Calculated properties

According to MACE-MPA-0 (machine-learned potential), Ag2CdSn in P3m1 has a second-order elastic constant C<sub>11</sub> of 63.67 GPa, a second-order elastic constant C<sub>12</sub> of 45.09 GPa, a second-order elastic constant C<sub>13</sub> of 40.31 GPa, a second-order elastic constant C<sub>33</sub> of 59.89 GPa and a second-order elastic constant C<sub>44</sub> of -3.38 GPa.
According to PET-MAD-S 1.6 (machine-learned potential), indium gallium aluminum antimonide (In<sub>2</sub>GaAlSb<sub>4</sub>) in P3m1 (remark: without LO-TO splitting) has a top zone-centre optical mode of 313 cm^-1.
According to r²SCAN, zinc chromium gallium oxide (Zn<sub>4</sub>CrGaO<sub>7</sub>) in P6<sub>3</sub>/mmc has a computed band gap on the k-point mesh, which may exceed the true gap (0 if below 0.1 eV) of 1.46 eV.
At the GFN1-xTB (tight binding) level, rutile titania in P4<sub>2</sub>/mnm (-2% (001) biaxial strain) (remark: without LO-TO splitting) shows a top zone-centre optical mode of 712 cm^-1. Experiment gives unstrained TiO2 (rutile, P42/mnm) a highest zone-centre phonon of 826 cm⁻¹ (Raman).
According to r²SCAN, Sr2CrAsO6 in Fm-3m has a net magnetic moment μ of 0.0 μB/atom.
At the WC level, barium copper gallium phosphide (BaCuGaP<sub>2</sub>) in I-4m2 (remark: doubtful) shows an electronic density of states near the Fermi level (within about 0.2 eV) of 0.113 states/eV per atom.
At the LDA level, cobalt nickel germanide (CoNiGe<sub>4</sub>) in R-3m shows an electronic density of states near the Fermi level (within about 0.2 eV) of 0.316 states/eV per atom, a VRH shear modulus G of 46.44 GPa, a modulus of elasticity (Hill average) of 124.9 GPa, a second-order elastic constant C<sub>11</sub> of 198.5 GPa, a second-order elastic constant C<sub>12</sub> of 103.6 GPa and a second-order elastic constant C<sub>13</sub> of 101.0 GPa.
At the LDA level, ordered CdTe<sub>0.25</sub>S<sub>0.75</sub> in P-43m (+0.8% [111] uniaxial strain) (remark: without LO-TO splitting) shows a top zone-centre optical mode of 272 cm^-1.